PBEsol predicts that breithauptite (NiSb) (P63/mmc) has a volume of 17 Å³ per atom. As measured, it has a volume of 17.28 Å³/atom (diffraction).
vdW-DF2 predicts that AlBNP (R3m) (+4.5% shear strain between [1-100] and [0001]) has an energy relative to the unstrained cell of 6.734 meV/atom and a shear stress of 3.836 GPa.
PBE0@PBE gives cadmium(II) telluride (+1.5% uniaxial strain along [001]) a calculated band gap of 2.1 eV. Experiment gives unstrained CdTe (sphalerite, F-43m) a band gap of 1.5 eV (at Γ).
r2SCAN predicts that zinc-blende GaAs (F-43m) (+1.2% biaxial strain in the (001) plane) has a volume of 23 Å³ per atom. Measurements on unstrained GaAs (F-43m) find a volume of 22.59 Å³/atom (diffraction).
r2SCAN gives Nb2HfN3 (I4/mmm, no. 139) a volume of 11 Å³ per atom.
PBEsol predicts that CoPtO2 delafossite (remark: doubtful) has a resistivity at 300 K of 4 μΩ cm. Experiment gives it a resistivity of 1.82 μΩ cm (in the basal plane, 295 K, ion-beam-patterned bars).
PBEsol gives hcp hafnium metal (P6_3/mmc, no. 194) (+2% biaxial strain in the (0001) plane, other dimensions held) a resistivity at 300 K of 32 μΩ cm. As measured, unstrained Hf (P63/mmc) has a resistivity of 33.7 μΩ cm (298 K).
HSE06@PBE gives beryllia (P4_2/mnm, no. 136) a calculated smallest direct gap of 9.087 eV. As measured, BeO (wurtzite, P63mc) has a band gap of 10.6 eV.
GLLB-SC gives antifluorite dilithium telluride (+2.4% uniaxial strain along [111], other dimensions held) a mean electron mass of 0.37 electron masses.
Stillinger-Weber (force field) gives ordered CdTe0.5S0.5 (P-4m2, no. 115) an energy of mixing from CdTe and CdS in the F-43m structure of 37.15 meV/atom.
RPBE predicts that Mo3RuN4 (P-6m2, no. 187) (remark: doubtful: it includes the strain energy of another functional's geometry) has an energy of formation of -0.1 eV per atom.
LDA gives InB2N2P (P3m1, no. 156) a hole mass (harmonic mean over directions) of 0.351 m_e.
LDA predicts that AgRb3Br4 (Pm-3m, no. 221) has a mean electron mass of 0.29 electron masses.
PET-OMat-S (machine-learned potential) predicts that Si2N2O (Cmc21) (+1% uniaxial strain along [010]) has a volume of 12 Å³ per atom. Experiment gives unstrained Si2N2O (Cmc21) a volume of 11.81 Å³/atom (diffraction).
PBEsol gives Ga4P3As (P-4m2) a bulk modulus of 81 GPa.
PBE predicts that rock salt lanthanum monoantimonide (Fm-3m, no. 225) (remark: without LO-TO splitting) has a top optical phonon of 118 cm⁻¹.
SevenNet-l3i5 (machine-learned potential) gives ordered Sc0.5Al0.5N (R-3m, no. 166) (-0.8% biaxial strain in the (0001) plane) a volume of 10 Å³ per atom.
PBEsol predicts that aluminium has a resistivity at 300 K of 2 μΩ cm. In the lab, it shows a resistivity of 2.66 μΩ cm (fcc, 300 K, eddy current conductivity).
PBE predicts that Hf2CN (R-3m) has a density of states within about 0.2 eV of the Fermi level of 0.220 states/eV per atom and a mean Fermi velocity of 9.198 10⁵ m/s.
PET-OMAD-S (machine-learned potential) predicts that SnZnLu (F-43m, no. 216) has a longitudinal speed of sound in a polycrystal of 3.090 km/s, a transverse speed of sound in a polycrystal of 1.326 km/s and an elastic Debye temperature of 158.2 K.
PBEsol predicts that Mg3CaO4 (Pm-3m, no. 221) has a calculated band gap of 3.5 eV.
GW (G0W0@PBE) predicts that AlBN2 (Pm, no. 6) has a calculated band gap of 3.0 eV.
TASK gives ZnCdMgTe3 (P3m1, no. 156) a hole mass (harmonic mean over directions) of 0.358 m_e.
GFN1-xTB (tight binding) gives TaSi3C4 (P3m1, no. 156) (remark: without LO-TO splitting) a top optical phonon of 806 cm⁻¹.